Simulation summary

Q: What does MACE-MPA-0 (machine-learned potential) give for Cu2AuSn [P4/mmm]?
A: The atomic volume is 16 Å^3/atom.

Task: estimate the MACE-MPA-0 (machine-learned potential) result for LiZrCoSi [P4/nmm, #129].
Answer: atomic volume 14 Å^3/atom

Q: What does MACE-MPA-0 (machine-learned potential) give for HfSiO4 (hafnium orthosilicate) [F-43m, #216] ([110] axis strained uniaxially by +2.4%)?
A: The atomic volume is 23 Å^3/atom.
Experimentally, unstrained HfSiO4 (I41/amd) has a volume of 10.73 Å³/atom (diffraction).

Q: What does HSE06 give for CuMoFe2Pt4 [P4/mmm, #123] ((001) biaxial strain, ε = -0.75%)?
A: The atomic volume is 14 Å^3/atom.

Q: What does PBEsol give for MoFe3Te4 [P-43m, #215]?
A: The atomic volume is 23 Å^3/atom.

Task: estimate the LDA result for TiNbCo5Pt [Pmm2, #25].
Answer: atomic volume 12 Å^3/atom

Task: estimate the EAM (force field) result for Ni3Cu7 [C2/m, #12] ((010) biaxial strain, ε = +2%).
Answer: atomic volume 12 Å^3/atom

Task: estimate the r2SCAN+rVV10 result for TaPdTe4 [Cm, #8] ((100) biaxial strain, ε = +0.5%).
Answer: atomic volume 27 Å^3/atom

Q: What does PBEsol give for Mg4LaGe3 [P4/mmm, #123]?
A: The atomic volume is 22 Å^3/atom.

Task: estimate the MEAM (force field) result for Ni5Cu [P-6m2, #187] ((0001) biaxial strain, ε = -0.75%).
Answer: atomic volume 11 Å^3/atom

Q: What does PET-OMat-S (machine-learned potential) give for BaRhIrSi2 [I-4m2, #119]?
A: The atomic volume is 21 Å^3/atom.

Q: What does r2SCAN give for La2Ni3 [Cmce, #64]?
A: The atomic volume is 19 Å^3/atom.
Measurements on it find a volume of 19.68 Å³/atom (diffraction).

Q: What does PET-OMat-S (machine-learned potential) give for Lu2ZnNi2 [Immm, #71]?
A: The atomic volume is 18 Å^3/atom.

Task: estimate the r2SCAN result for CsRb2ReO4 [I-42m].
Answer: atomic volume 22 Å^3/atom

Q: What does PBEsol give for BiInO3 [P2/m]?
A: The atomic volume is 19 Å^3/atom.
When BiInO3 (Pna21) is measured, the volume is 13.99 Å³/atom (diffraction).

Q: What does HSEsol give for Gd3S2F4 [I4/mmm, #139] ([001] axis strained uniaxially by -3%)?
A: The atomic volume is 16 Å^3/atom.